Computed values

Q: What does DFT-PBEsol give for MnRh2Lu (space group #225) (lattice fixed to that of MnRh2Ti)?
A: The C12 is 219.3 GPa, the C44 is 104.8 GPa, the largest local magnetic moment (spin contribution) is 3.432 μ_B, the Poisson's ratio νH in the Hill approximation is 0.354, the vL (polycrystal) is 5.348 km/s and the speed of sound (shear waves, polycrystal) is 2.543 km/s.

Task: estimate the DFT-PBEsol result for MnTe (space group Fm-3m).
Answer: C12 13.22 GPa, C44 20.92 GPa, largest local magnetic moment (spin contribution) 3.938 μ_B, Poisson's ratio νH in the Hill approximation 0.248, vL (polycrystal) 3.743 km/s and speed of sound (shear waves, polycrystal) 2.168 km/s
Experiment gives MnTe (NiAs type, P63/mmc) an ordered moment of 5 μB (for Mn). Experiment gives MnTe (hexagonal, P63/mmc) a longitudinal speed of sound of 3.32 km/s (306 K, in 40 kOe magnetic field) and a transverse speed of sound of 1.73 km/s (321 K, in 40 kOe magnetic field).

Task: estimate the DFT (LDA) result for fcc nickel.
Answer: C12 207.6 GPa, C44 156.5 GPa, largest local magnetic moment (spin contribution) 0.541 μ_B, Poisson's ratio νH in the Hill approximation 0.306, vL (polycrystal) 6.455 km/s and speed of sound (shear waves, polycrystal) 3.411 km/s
In the lab, Ni (Fm-3m) shows a C12 of 147.3 GPa (fcc), a C44 of 123.5 GPa (10 MHz pulse-echo), an ordered moment of 0.6 μB (fcc, for Ni, 0 K, neutron diffraction), a Poisson's ratio of 0.31 (fcc, 298 K), a longitudinal speed of sound of 5600 m/s (298 K) and a transverse speed of sound of 3 km/s (approximate).

Q: What does DFT-PBE give for rock-salt chromium monotelluride?
A: The C12 is 24.99 GPa, the C44 is 19.76 GPa, the largest local magnetic moment (spin contribution) is 3.731 μ_B, the Poisson's ratio νH in the Hill approximation is 0.288, the vL (polycrystal) is 3.953 km/s and the speed of sound (shear waves, polycrystal) is 2.156 km/s.
When CrTe (NiAs type, P63/mmc) is measured, the ordered moment is 2.45 μB (for Cr).